Computed values

According to r²SCAN+D3(BJ)-ATM, Ba2 O5 Y2 (C2/m) has an electron band mass of 0.71 mₑ.
At the SevenNet-0+D3(BJ) (machine-learned potential) level, Au2 Br6 Sn1 (R-3) (at 4 gigapascals) shows a softest optical mode frequency at q = 0 (negative if unstable) of 21.67 1/cm.
According to DFT-HSE06, Hg3PbS4 (P-43m) has a formation enthalpy of -0.25 eV/atom.
At the DFT-r2SCAN level, Al4GeAs2Se (I-42m) shows an electron band mass of 0.33 mₑ.
According to PBEsol+DMFT, ordered TiGe₀.₅Si₁.₅ (P4/mmm) has a maximum long-time d-shell magnetic moment in the paramagnetic phase of 0.193 Bohr magnetons, a largest instantaneous d-shell magnetic moment of 1.646 Bohr magnetons and a mass enhancement m*/m of 1.129.
According to DFT-PBEsol, In3 Rh2 (P-3m1) has a formation enthalpy of -0.37 eV/atom.
According to mBEEF, O12 Pb1 Sr4 Zr3 (P-1) has a calculated energy gap of 2.77 eV.
According to rVV10, Bi3 O2 S3 (I4/mmm) (+2.4% isotropic strain within the (001) plane) has a strain energy of 12.84 meV/atom and a ⟨σ∥⟩ (tension positive) of 3.840 GPa.
At the DFT-PBEsol level, Ni2 Y1 Zn4 (I4/mmm) shows an electron-phonon resistivity at 300 K of 15.3 uOhm cm.
According to N12, Al2 Co1 Ni2 Rh3 (Fmmm) (remark: doubtful: the cell and its end members may not have kept one structure) has an excess enthalpy over a mechanical mixture of P4/mmm AlCo₂Ni and P4/mmm AlRh₂Ni of 17.57 meV/atom.
At the PET-OMat-S+D3(BJ) (machine-learned potential) level, Li2MgH4 (I4/mmm) shows a volume per atom of 9.9 A^3/atom.
According to vdW-DF-cx, CsKAgSb (P21/m) (-1.2% biaxial strain in the (001) plane) has a volume per atom of 36.3 A^3/atom.
According to DFT (LDA), ordered Mg₀.₂Zn₀.₈Se (I-4m2) (-1.5% isotropic strain within the (001) plane) has a volume per atom of 22.2 A^3/atom.
According to TM, Au1 Ir1 Sc4 (P4/mmm) (remark: doubtful) has a magnetic moment of 0.16 μ_B/atom.
According to TASK, CdZn4SeTe4 (R3m) has a hole eff. mass (directional harmonic avg.) of 0.367 mₑ.
As measured, CaBr2 (Pnnm) has a volume of 32.74 Å³/atom (diffraction). At the PET-MAD-S 1.6+D3(BJ) (machine-learned potential) level, calcium bromide (Fm-3m) shows a volume per atom of 29.6 A^3/atom.